Computed values

YNiAu (P21/c, monoclinic) was studied in LDA, where its theoretical band gap equals 0.00 eV. CaMgTe2Mo2O12 (P-4) was studied in HSE06, where its theoretical band gap equals 4.24 eV. The (010) surface of Sn5Se6 (C2/m, monoclinic) (film 6.1 angstroms in thickness) was studied in HSE06, where its theoretical band gap equals 0.00 eV. Within HSE06, the (010) surface of Sr2InNbO6 (P21/c, monoclinic) (film 5.8 angstroms in thickness) is found to have a theoretical band gap of 4.22 eV. The (001) surface of Pt3Si (Pnma, orthorhombic) (film 13.8 angstroms in thickness) was studied in BEEF-vdW, where its theoretical band gap equals 0.00 eV. The (001) surface of Ta2MoGe2Si4 (C2, monoclinic) (film 19.8 angstroms in thickness) was studied in HISS+SOC, where its theoretical band gap equals 0.00 eV. In the lab, Ba2In2O5 (Ima2) shows an optical gap of 2.94 eV (at an unstated temperature, by diffuse reflectance spectroscopy, on a polycrystal). Within SCAN+rVV10, the (001) surface of barium indium oxide (Ba2In2O5) (C2/m, monoclinic) (film 11.9 angstroms in thickness) is found to have a theoretical band gap of 1.59 eV. A (110) film of NbPt4Pd2 (thickness: approx. 11 Å, indexing: ordered cell, substitution: Ni for outermost Pd) was studied in HSE06, where its theoretical band gap equals 0.00 eV. La2FeAlO6 (I4/m) was studied in r2SCAN+rVV10 (remark: not the ground state), where its theoretical band gap equals 1.50 eV. Ag2HgSeI2 (Cmc21) was studied in GW (G0W0 from HSE06), where its theoretical band gap equals 2.73 eV. Within HSE06, Ti5In2Bi (Fmmm, orthorhombic) is found to have a theoretical band gap of 0.00 eV. ordered Hf0.5Zr0.5Sn3S8 (Cm, monoclinic) was studied in HSE06+D3(BJ), where its theoretical band gap equals 1.93 eV. A sheet of Ni5SiSe2 (I4/mmm) (2 layers) was studied in HSE06+D3(BJ), where its theoretical band gap equals 0.00 eV. The (001) surface of Pt6Cu5Sb (Immm, orthorhombic) (film 17.8 angstroms in thickness) was studied in HSE03, where its theoretical band gap equals 0.00 eV. A (110) film of BaCd (approximately 9 Å thick, with Ca on the outermost Ba sites) was studied in HSE06, where its theoretical band gap equals 0.00 eV. Nb5Se2 (I4/mmm) was studied in PBEsol+DMFT, where its theoretical band gap equals 0.00 eV. Within r2SCAN+SOC, the (010) surface of Y6C2NTe3 (C2/m, monoclinic) (film 16.9 angstroms in thickness) is found to have a theoretical band gap of 0.00 eV. Within PBEsol+DMFT, the (11-20) surface of MnNiSn (P63/mmc, hexagonal) (film 6.5 angstroms in thickness) is found to have a theoretical band gap of 0.00 eV. The (001) surface of YCo4Sn2Ge4 (I-42m) (12.5 Å film) was studied in HSE12s, where its theoretical band gap equals 0.00 eV. The (101) surface of Zr4CuAs (P4/mcc) (8.3 Å film) was studied in r²SCAN, where its theoretical band gap equals 0.00 eV. The (001) surface of CsInBr2 (C2/c, monoclinic) (film 13.3 angstroms in thickness) was studied in sX-LDA, where its theoretical band gap equals 2.77 eV. Within MGGAC, Co3Ga (I4/mmm, tetragonal) is found to have a theoretical band gap of 0.00 eV. Cs2SrMgBi2 (P-4m2, tetragonal) was studied in HSE06, where its theoretical band gap equals 1.07 eV. Within optPBE-vdW, Zr2Ru3PdSi3 (Amm2, orthorhombic) is found to have a theoretical band gap of 0.00 eV.